Calculated properties

| crystal | symmetry | system | functional | result | measured |
|---|---|---|---|---|---|
| HfTaMoSi₆ | P2, monoclinic | W_Ta defect, 1 in 4 | PBEsol | lattice constant a 4.735 Å; lattice constant b 6.560 Å; lattice constant c 4.759 Å; mean distance from the doped site to its 10 nearest neighbours 2.676 Å; change in volume per atom -0.600 % | - |
| Cd4ZnS3Se2 | R3m | Al substituting for Cd (site 2 of 4), 8.33% Al | PBEsol | lattice constant a 4.127 Å; lattice constant c 50.54 Å; mean distance from the doped site to its 4 nearest neighbours 2.303 Å; change in volume per atom -0.495 % | - |
| FeB | Cmcm | - | PBE | lattice constant a 2.892 Å; lattice constant b 7.527 Å; lattice constant c 2.947 Å; density 6.902 g/cm³; mean distance to the nearest neighbour 1.971 Å; shortest distance between two atoms 1.805 Å | a = 2.951, b = 7.564, c = 2.953 Å (powder, X-ray diffraction, on the paper's own axes); FeB (Pnma): density 6.75 g/cm³ |
| ordered Zr₀.₅Hf₀.₅O₂ | I4̄m2, tetragonal | - | PBE | lattice constant a 4.026 Å; lattice constant c 10.67 Å; density 6.409 g/cm³; mean distance to the nearest neighbour 2.078 Å; shortest distance between two atoms 2.076 Å | - |
| In₃GaAl₂As₆ | P3m1, trigonal | Mg_In defect (site 3 of 3), 1 in 9 | PBEsol | lattice constant a 4.121 Å; lattice constant c 20.62 Å; mean distance from the doped site to its 4 nearest neighbours 2.559 Å; change in volume per atom -0.544 % | - |
| Ga₂Al₂GeO₈ | C2/m, monoclinic | F_O defect (next to 1 Ga and 2 Ge), 1 in 16 | r2SCAN | lattice constant a 11.96 Å; lattice constant b 2.988 Å; lattice constant c 9.402 Å; mean distance from the doped site to its 3 nearest neighbours 2.131 Å; change in volume per atom 2.733 % | - |
| Hf₄CN₃ | I4/mmm, tetragonal | - | r2SCAN | lattice constant a 4.537 Å; lattice constant c 9.112 Å | - |
| MgZn₂Te₃ | Imm2, orthorhombic | In_Zn defect, 1 in 10 | PBEsol | lattice constant a 4.424 Å; lattice constant b 13.22 Å; lattice constant c 6.250 Å; mean distance from the doped site to its 4 nearest neighbours 2.902 Å; change in volume per atom 2.709 % | - |